How well do first-principles methods describe spinel NiCo2O4 (Fd-3m)?

Lattice constant a. In the lab it is 8.098 Å (spinel), 8.121 Å (spinel), 8.13 Å (powder XRD) and 8.112 Å (spinel). Calculations give 8.019 Å with DFT (r2SCAN) and 7.97 Å with DFT (PBEsol).

Density. Experiment gives 5.99 g/cm³ (spinel, powder, theoretical (X-ray) density). Calculations give 6.313 g/cm³ with DFT (PBEsol) and 6.198 g/cm³ with DFT (r2SCAN).

Net moment. Experiment gives 0.214 μB (saturation moment per atom, spinel, 0 K). Calculations give 0.286 μB/atom with DFT (PBE), 0.286 μB/atom with DFT (r2SCAN), 0.286 μB/atom with MS2 and 0.286 μB/atom with DFT (PBEsol).